Sc$_{2}$SnP [R$\bar{3}$m] / HISS / atomic volume 21 Å³ per atom
sodium diselenide [Cmce] / r²SCAN (remark: doubtful: it relaxed to a cell whose proportions differ from the given one's by over 8%; without LO-TO splitting) / highest Γ-point phonon frequency 248 cm⁻¹
Y$_{2}$Sc$_{2}$InN$_{5}$ [Immm] / r²SCAN / electron effective mass m* 0.34 m_0
K$_{2}$AuAs [Cmcm] / rSCAN (remark: doubtful: it includes the strain energy of another functional's geometry) / E$_{f}$ -0.6 eV atom⁻¹
gallium niobate [F$\bar{4}$3m] / MACE-MPA-0 (machine-learned potential) / atomic volume 26 Å³ per atom [experimental value: GaNbO4 (C2): volume 12.59 Å³/atom (diffraction)]
ScCa2BiO6 [R3], +1.12% shear strain between [0001] and [11-20] / HSE / calculated smallest direct gap 3.950 eV
TaV$_{5}$Sn$_{6}$ [Immm] / PET-MAD-S 1.6 (machine-learned potential) / atomic volume 20 Å³ per atom
ordered Mg$_{0.5}$Cd$_{0.5}$PtO$_{3}$ [R3] / GGA-PBEsol / lowest zone-center optical phonon frequency (negative if imaginary) 107.1 cm⁻¹
K2MgPbTe4 [I-42m, tetragonal] / r²SCAN / atomic volume 35 Å³ per atom
GeHfO3 [P21/m] / TPSS (remark: doubtful) / electron effective mass m* 0.97 m_0
aluminum nitride / PBEsol on HSE06 bands+SOC / electron mobility averaged over all directions at 300 K 841.6 cm²/(V s) / electron mobility in the ab plane at 300 K 969.5 cm²/(V s) / electron mobility (∥ c, 300 K) 585.6 cm²/(V s) / average electron mobility in the strained plane at 300 K 777.6 cm²/(V s) / electron mobility perpendicular to the strained plane at 300 K 969.5 cm²/(V s) / directionally averaged hole mobility at 300 K 73.12 cm²/(V s) [experimental value: electron mobility 426 cm²/(V s), hole mobility 14 cm²/(V s) (wurtzite, highest value)]
strontium orthostannate [P2$_{1}$/m] / AM05 / E$_{f}$ -2.3 eV atom⁻¹